DFT-PBEsol gives rock-salt cesium chloride (+2% uniaxial strain along [110], other dimensions held) (remark: without LO-TO splitting) a top zone-centre optical mode of 99 cm-1. Experiment gives CsCl (Pm-3m) a highest zone-centre phonon of 101 cm⁻¹ (film, far-infrared transmission).

vdW-DF-C09 gives cubic perovskite thallium cadmium chloride (remark: without LO-TO splitting) a top zone-centre optical mode of 279 cm-1.

DFT-PBEsol gives Pb3S2Se (I4/mmm, tetragonal) (-0.5% biaxial strain in the (001) plane) an atomic volume of 26.4 Å³ per atom.

DFT-PBE gives Zn5Ge (R32, rhombohedral) an E_f of 0.10 eV/atom.

r2SCAN+rVV10 predicts that ZrTaGe2 (P4/mmm, tetragonal) has a density of states within about 0.2 eV of the Fermi energy of 0.497 states/eV per atom and a mean Fermi velocity ⟨vF⟩ of 4.902 10⁵ m/s.

MACE-MPA-0 (machine-learned potential) gives LuNi2B2C (I4/mmm) an atomic volume of 10.5 Å³ per atom.

DFT-PBE gives NbMoCN (R3m, rhombohedral) (-1% biaxial strain in the (0001) plane) a calculated band gap Eg of 0.00 eV.

HSE06@PBE predicts that a two-dimensional crystal of HgGeBr5Cl (remark: doubtful) has an E_vac − E_CBM of 5.07 eV.